DFT-PBEsol predicts that Al₃GaAs₄ in Amm2 (-1.2% equibiaxial strain in (100)) has an E_strained − E_unstrained of 3.166 meV atom⁻¹ and an average of the two in-plane principal stresses (tension taken as positive) of -1.818 GPa.
DFT (LDA) predicts that Pd₂Co₂Fe₃ in R3m has a magnetic moment per atom of 1.55 μB/atom.
PET-OMat-S (machine-learned potential) gives PdCoRu₂Si₈ in P2/m a heat of formation of -0.33 eV/atom.
PET-OMat-S (machine-learned potential) predicts that In₂Ni₄MnLu in R3̄m (+1.6% equibiaxial strain in (0001)) has an E_strained − E_unstrained of 5.030 meV atom⁻¹ and an average of the two in-plane principal stresses (tension taken as positive) of 3.274 GPa.
PET-OMat-S (machine-learned potential) predicts that W₅ZrN₆ in P3̄1m has a heat of formation of -0.46 eV/atom.
PBE+D3(BJ) gives PtWS₄ in P6̄m2 a cell volume per atom of 18.1 Å3/atom.
DFT-PBE gives TiHfPb₂O₆ in Pmm2 a cell volume per atom of 13.9 Å3/atom.
DFT-PBE gives CoNaCl₃ in Cmcm (+0.8% equibiaxial strain in (001)) (remark: doubtful: the cell isn't fully relaxed) a magnetic moment per atom of 0.60 μB/atom.
DFT-PBE gives Mn₂LaKO₆ in P4/mmm (magnetic ordering: ferromagnetic) (remark: doubtful: it includes the strain energy of another functional's geometry) a heat of formation of -2.17 eV/atom.
PBEsol+D3 predicts that rutile MgF2 in P42/mnm (+1.6% uniaxial strain along [110]) has a cell volume per atom of 11.0 Å3/atom. Experiment gives unstrained MgF2 (P42/mnm) a volume of 10.88 Å³/atom (diffraction).
PET-OMAD-S (machine-learned potential) gives Al₃Cu₂Ir in Cmmm (ε_biax = +3.6% in the (001) plane, all other strains zero) an E_strained − E_unstrained of 30.48 meV atom⁻¹ and an average of the two in-plane principal stresses (tension taken as positive) of 9.442 GPa.
DFT-PBEsol predicts that Pb₂SrBaO₆ in Fm3̄m has a cell volume per atom of 15.5 Å3/atom.
DFT-PBE gives Hf5ZrN6 in C2/m a D(E) averaged from about 0.4 eV below to about 0.4 eV above EF of 0.294 states/eV per atom.
DFT-PBE gives elpasolite VKRb₂F₆ (-3.6% strain along the [111] axis, no transverse cell relaxation) a computed electronic band gap of 0.00 eV.
DFT-PBE predicts that SrCaZr2O6 in P4/mmm has a softest optical mode frequency at q = 0 (negative if unstable) of -149.8 cm⁻¹.
DFT-PBEsol predicts that Cu₄Au₃ in Imm2 has a lattice parameter a of 2.770 Å, a lattice parameter b of 3.474 Å, a unit-cell edge length c of 20.14 Å, a mass density of 14.49 g/cm3, a mean distance to the closest neighbouring atom of 2.580 Å and a shortest Cu–neighbor distance in the first coordination shell of 2.465 Å.